Calculated properties

compound & symmetry & system & theory & remark & V/N [Å³ per atom] & measured \\
\hline
B2 RhFe & Pm$\bar{3}$m & - & RPBE & - & 14.1 & volume = 13.41 Å³/atom (diffraction) \\
AgPb$_3$ & I4/mmm & -1.5% biaxial strain in the (100) plane & GGA-PBE & - & 28.5 & - \\
Co2AlBi & P21 & +1% uniaxial strain along [010] & PET-MAD-S 1.6 (machine-learned potential) & - & 14.8 & - \\
WNb2ReS8 & Pmm2 & - & GFN1-xTB (tight binding) & doubtful: it relaxed to a cell whose proportions differ from the given one's by over 8% & 16.1 & - \\
HfZrC2 & R-3m & - & GGA-PBEsol & - & 12.5 & - \\
elpasolite (dipotassium sodium hexafluoroaluminate) & - & -0.75% biaxial strain in the (111) plane & PBE+D3 & - & 13.9 & unstrained K2NaAlF6 (Fm-3m): volume = 13.36 Å³/atom (diffraction) \\
silica & P1 & - & PET-MAD-S 1.6+D3(BJ) (machine-learned potential) & - & 16.9 & volume = 14.74 Å³/atom (diffraction) \\
antifluorite Rb2S & Fm-3m & at 3 GPa & AM05 & - & 34.3 & Rb2S (Fm-3m) at ambient pressure: volume = 37.31 Å³/atom (diffraction) \\
W$_2$S$_3$Se & Cm & - & DFT-LDA & - & 17.6 & - \\
T′-Nd2CuO4 & I4/mmm & -3% biaxial strain in the (001) plane & GGA-PBE & - & 12.8 & unstrained Nd2CuO4 (I4/mmm): volume = 13.45 Å³/atom (20 K, diffraction) \\
Mn$_4$Fe$_4$CO & Pmmm & - & GGA-PBEsol & - & 10.8 & - \\
Pd$_5$NiTe$_6$ & P$\bar{3}$m1 & -1.5% uniaxial strain along [0001] & PET-OMat-S (machine-learned potential) & - & 21.3 & - \\